Computed values

DFT-PBEsol run on Heusler LuCu2In (Fm-3m) finished: volume = 17 Å^3/atom [experiment: volume 17.24 Å³/atom (diffraction)]
MACE-MPA-0 (machine-learned potential) run on HfGeTi2O8 (P2) finished: volume = 12 Å^3/atom
MACE-MPA-0 (machine-learned potential) run on In5GaSb6 (C2/m), at 0.5 GPa finished: volume = 28 Å^3/atom
DFT-PBEsol run on Ga3AlAs4 (Amm2) finished: volume = 23 Å^3/atom
DFT-PBEsol run on Pb6SiC5 (Cm) finished: volume = 21 Å^3/atom
PET-OMat-S (machine-learned potential) run on Ge3Si3N8 (C2), +1.2% biaxial strain in the (010) plane finished: volume = 11 Å^3/atom
DFT (r2SCAN) run on Mg3CdZn4O8 (Pm) finished: volume = 12 Å^3/atom
PBE+U run on Tl2ZnCrF7 (Ima2) finished: volume = 16 Å^3/atom
PET-MAD-S 1.6 (machine-learned potential) run on Nb3Mo3PtAl (Pmm2) finished: volume = 16 Å^3/atom
rev-vdW-DF2 run on SnGeSTe (R3m) finished: volume = 26 Å^3/atom
DFT-PBE run on TaGe (F-43m) finished: volume = 25 Å^3/atom
DFT-PBEsol run on HfZr (P-6m2) finished: volume = 22 Å^3/atom
optB88-vdW run on PbGe4Se3Te2 (R3m), +2.4% biaxial strain in the (0001) plane finished: volume = 29 Å^3/atom
LDA+U run on ZnSnO3 (R32), at 7.5 GPa finished: volume = 11 Å^3/atom
DFT-PBE run on Ca8Rh2Co3 (Pm-3m) finished: volume = 25 Å^3/atom
DFT-PBEsol run on RuCoAl2 (Fm-3m), -2.4% uniaxial strain along [111] finished: volume = 12 Å^3/atom
DFT (r2SCAN) run on cubic perovskite YAlO3 (Pm-3m) finished: volume = 10 Å^3/atom [experiment: YAlO3 (P63/mmc): volume 12.34 Å³/atom (diffraction)]
GFN1-xTB (tight binding) run on Mo2SSe3 (P3m1) (remark: doubtful: it relaxed to a cell whose proportions differ from the given one's by over 8%) finished: volume = 20 Å^3/atom
rev-vdW-DF2 run on 211 MAX phase Zr2AlC finished: volume = 17 Å^3/atom
DFT-PBEsol run on BiSbTe3 (Immm) finished: volume = 32 Å^3/atom
PET-MAD-S 1.6 (machine-learned potential) run on ZrNiSn half-Heusler, +1% biaxial strain in the (001) plane finished: volume = 19 Å^3/atom [experiment: unstrained ZrNiSn (F-43m): volume 18.91 Å³/atom (diffraction)]
PET-MAD-S 1.6 (machine-learned potential) run on CdBe4SSe4 (Imm2) finished: volume = 19 Å^3/atom
DFT-PBE run on Na4GeCS6 (Cm) finished: volume = 24 Å^3/atom
PET-OMAD-S+D3(BJ) (machine-learned potential) run on rutile HfO2, +1.2% uniaxial strain along [100] finished: volume = 12 Å^3/atom [experiment: unstrained HfO2 (P21/c): volume 11.53 Å³/atom (diffraction)]